Computed values

We ran DSH on dolomite-type MgSrC$_{2}$O$_{6}$ and found that its computed maximum gap around the Fermi energy is 10.02 eV and its computed energy separation between the highest filled and lowest empty states is 10.02 eV.
We ran LDA on Au substituting for B in CuBS2 (space group I-42d) (1 in 8) (remark: doubtful) and found that its total magnetic moment per cell is 0.003 μB.
We ran TM on Al$_{4}$CdMnO$_{8}$ (space group F-43m) (remark: doubtful) and found that its m$_{h}$* (harmonic average over directions) is 1.750 m₀.
We ran r2SCAN on a PtPdCaGe$_{2}$(100) slab (space group P4/nmm) (8.6 Å thin film) and found that its computed E$_{g}$ is 0.00 eV.
We ran PBEsol on Ca2Mg10AlIn2Ga (space group C2) (remark: doubtful: the cell and its end members may not have kept one structure) and found that its enthalpy of mixing ΔH$_{mix}$ from the C2/c end members CaMg$_{5}$InGa and CaMg$_{5}$AlIn is -0.221 meV/atom.
In experiments on Cu2GeS3 (Cc), the band gap is 1.59 eV (exciton photoluminescence). We ran HSE06 on copper germanium sulphide (space group Fdd2) and found that its computed E$_{g}$ is 1.12 eV.
We ran r2SCAN on NiAgAl3 (space group R3m) and found that its a is 2.830 Å, its c-axis length is 32.22 Å, its crystal density is 5.518 g/cm3, its mean distance to the closest neighbouring atom is 2.616 Å and its minimum nearest-neighbour distance is 2.394 Å.
When In$_{\mathrm{Si}}$ (site 1 of 3) in Pt$_{3}$FeY$_{2}$Si$_{4}$ (space group C222) (substituted fraction x = 1/12) is calculated with r2SCAN, the a is 5.755 Å, the b is 5.755 Å, the c-axis length is 10.16 Å, the average of the 4 shortest interatomic distances from the doping site is 2.619 Å and the relative change in volume per atom is 1.903 %.
When neutral V$_{\mathrm{C}}$ in TaTiCN (space group R3m) (supercell of 28 atoms) is calculated with vdW-DF-cx, the mean density of states in a window of roughly ±0.4 eV centred on E$_{F}$ is 0.383 states/eV per atom.
When the (100) surface of TaMo2B2 (space group P4/mbm) (9.1 Å film) is calculated with v2-sregTM, the mean density of states in a window of roughly ±0.2 eV centred on E$_{F}$ is 0.568 states/eV per atom.
We ran PET-OMat-S (machine-learned potential) on NbVO$_{4}$ (space group P-42$_{1}$m) (remark: without LO-TO splitting) and found that its highest-frequency Γ mode without LO–TO splitting is 784 1/cm.
Experiment gives GaP (F-43m) a surface energy of 1.5 J/m² (single crystal, (110) face, indentation bend fracture). When a rock-salt gallium monophosphide(001) slab (12.7 Å thin film) is calculated with PBEsol, the surface energy per unit area is 0.50 J/m².
When undoped SrSnO3 (orthorhombic, Pnma) is measured, the optical gap is 3.88 eV (powder, UV-Vis reflectance). We ran r2SCAN on K$_{\mathrm{Sr}}$ in strontium tin oxide (space group Imma) (substituted fraction x = 1/6) and found that its computed maximum gap around the Fermi energy is 2.461 eV and its computed energy separation between the highest filled and lowest empty states is 0.000 eV.
When bulk RhNb (L1_0, P4/mmm) is measured, the band gap is 0 eV (a metal, no gap). We ran HSE06 on a RhNb(001) slab (space group P2/m) (11.3 Å thin film) and found that its computed E$_{g}$ is 0.00 eV.
We ran HSE06 on Mg2RuCoSb2 (space group C2/c) and found that its mean density of states in a window of roughly ±0.4 eV centred on E$_{F}$ is 0.385 states/eV per atom, its spin polarisation of the electronic states near the Fermi level is -5.99 % and its largest local spin magnetic moment μ$_{spin}$ is 1.237 μB.
When a neutral Rh vacancy (next to 6 Ga, 6 Rh and 2 Sc) in ScRh4Ga3 (space group Pmmm) (32-atom cell, from the pure elements) is calculated with r2SCAN, the formation energy is 1.78 eV.
When Cl substituting for O (1-fold site) in BaYP2O8 (space group P-3m1) (1 in 24) is calculated with LDA (remark: doubtful: it includes the strain energy of another functional's geometry), the substitution energy is -0.72 eV.
We ran r2SCAN on Ti$_{\mathrm{V}}$ in CsCl-type RuV (substituted fraction x = 1/16) and found that its mean density of states in a window of roughly ±0.4 eV centred on E$_{F}$ is 1.512 states/eV per atom.
When GaAlCaBa$_{2}$P$_{4}$ (space group Cm) is calculated with PBEsol+D3 (remark: doubtful: it includes the strain energy of another functional's geometry), the enthalpy of mixing ΔH$_{mix}$ from the C2/m end members Ba$_{2}$CaAl$_{2}$P$_{4}$ and Ba$_{2}$CaGa$_{2}$P$_{4}$ is 0.749 meV/atom.
When Pb$_{8}$Se$_{5}$STe$_{2}$ (space group F222) is calculated with vdW-DF-cx (remark: doubtful), the m$_{h}$* (harmonic average over directions) is 0.116 m₀.
When Te$_{\mathrm{P}}$ (site 1 of 2) in In$_{3}$PAs$_{2}$ (space group Pm) (substituted fraction x = 1/4) is calculated with LDA (remark: doubtful: it includes the strain energy of another functional's geometry), the substitution energy is 0.34 eV.
When Mn$_{\mathrm{Ta}}$ (site 1 of 2) in 6R-tantalum disulphide (space group R3m) (substituted fraction x = 1/8) is calculated with HSE06 (remark: doubtful), the spin polarisation of the electronic states near the Fermi level is -14.17 % and the total magnetic moment per cell is 7.808 μB.
When neutral V$_{\mathrm{Ag}}$ in Al$_{7}$AgCa$_{2}$ (space group P4mm) (supercell of 40 atoms) is calculated with HSE06, the mean density of states in a window of roughly ±0.4 eV centred on E$_{F}$ is 0.219 states/eV per atom.
When Cr$_{5}$MgTeSe$_{7}$ (space group R3m) is calculated with PBEsol, the spin polarisation of the electronic states near the Fermi level is 97.49 %, the largest local spin magnetic moment μ$_{spin}$ is 3.530 μB and the enthalpy of mixing ΔH$_{mix}$ from the F-43m end members MgCr$_{5}$Te$_{8}$ and MgCr$_{5}$Se$_{8}$ is 12.78 meV/atom.
When a Zn$_{3}$HgS$_{3}$Se(11-20) slab (space group R3m) (9.8 Å thin film) is calculated with r2SCAN, the E$_{vac}$ − E$_{VBM}$ is 6.03 eV.
We ran HSE06 on Zn$_{2}$NiSc$_{3}$ (space group P2/m) and found that its mean density of states in a window of roughly ±0.4 eV centred on E$_{F}$ is 0.537 states/eV per atom.
When a neutral Ca vacancy (9-fold site) in Ca5Bi3O12 (space group P-62m) (40-atom cell, from the pure elements) is calculated with MACE-MPA-0 (machine-learned potential), the formation energy is 6.70 eV.
We ran HSE06 on Zr$_{\mathrm{Ti}}$ in Nb$_{2}$TiC$_{2}$ (space group C2/c) (substituted fraction x = 1/6) and found that its mean density of states in a window of roughly ±0.4 eV centred on E$_{F}$ is 0.378 states/eV per atom.
When Zr$_{\mathrm{Nb}}$ in a sheet of NbTe$_{3}$ (substituted fraction x = 1/8) is calculated with PBEsol (remark: doubtful), the WF is 4.85 eV.
We ran HSEsol on a Cr$_{6}$Ta$_{7}$(10-11) slab (space group R-3m) (4.2 Å thin film) (remark: doubtful: it includes the strain energy of another functional's geometry) and found that its surface energy per unit area is 3.51 J/m².
When a NiPt$_{2}$Fe$_{3}$(100) slab (space group C2/m) (19.2 Å thin film) is calculated with HSE06, the mean density of states in a window of roughly ±0.2 eV centred on E$_{F}$ is 0.386 states/eV per atom, the spin polarisation of the electronic states near the Fermi level is -38.88 % and the largest local spin magnetic moment μ$_{spin}$ is 3.477 μB.
When Pt$_{3}$Mg$_{5}$ (space group I4/mcm) is calculated with r2SCAN, the formation enthalpy is -0.74 eV per atom.